First-principles data

According to WC, La₃VO₆ (P6̄2m) has an atomic volume of 20.0 Å³ per atom.

At the r2SCAN meta-GGA level, the InTaS₂Se₂ (001) surface (P2₁/c) (9.5 Å thick) shows an electron affinity (EA) of 4.66 eV.

According to DFT (PBEsol), the HfTi₂N₃ (110) surface (I4/mmm) (4.3 Å thick) has a mean density of states in a window of roughly ±0.2 eV centred on E_F of 0.510 states/eV per atom.

According to TPSS, MgGeO₃ (C2/m) (remark: doubtful) has a directionally averaged hole effective mass (harmonic mean) of 2.829 m_e.

When In0.75Ga0.25P (P63mc) is measured, the band gap is 1.6 eV (nanostructure, 10 K, photoluminescence assigned to band-to-band emission). According to GW (G₀W₀@PBE), ordered In₀.₇₅Ga₀.₂₅P (Amm2) has a theoretical electronic band gap of 1.22 eV.

According to revPBE, NaLiCu₂Hf₄Se₁₀ (Amm2) (remark: doubtful: it includes the strain energy of another functional's geometry) has a mixing energy relative to NaCuHf₂Se₅ and LiCuHf₂Se₅ in the Cmcm structure of -0.386 meV atom⁻¹.

According to PBE+D3(BJ), a sulfur atom occupying a chlorine lattice site (S_{Cl}) in H₆AlO₄Cl (C2/c) (sublattice concentration 1/4) (remark: doubtful: it includes the strain energy of another functional's geometry) has a substitution energy of 3.12 eV.

According to DFT (PBEsol), the ordered Sn₀.₅Ge₀.₅N (010) surface (Ima2) (7.7 Å thick) has a VBM depth below vacuum of 4.74 eV.

At the optB88-vdW level, a chlorine atom occupying a selenium lattice site (Cl_{Se}) in Ge₄SSeTe₂ (Pm) (sublattice concentration 1/4) (remark: doubtful: it includes the strain energy of another functional's geometry) shows a substitution energy of 0.06 eV.

At the HSE06 hybrid DFT level, Pd substituting for Cu (6-fold site) in Ba2NaAgCu2O4 (P-1) (1 in 6) (remark: doubtful) shows a theoretical largest energy gap near the Fermi level of 1.605 eV.

Measurements on Ni3Fe (Pm-3m) find a saturation moment per atom of 1.183 μB (magnetic induction). According to DFT-LDA, L12 Ni₃Fe has a magnetization M of 1.16 μ_B/atom.

At the r2SCAN meta-GGA level, zinc-blende SiGe (F-43m) shows a lattice parameter a of 5.545 angstrom, a crystal density of 3.923 g/cm^3, an avg. NN distance r_NN of 2.401 angstrom and an average nearest-neighbor distance around Si (CN = 4) of 2.401 angstrom.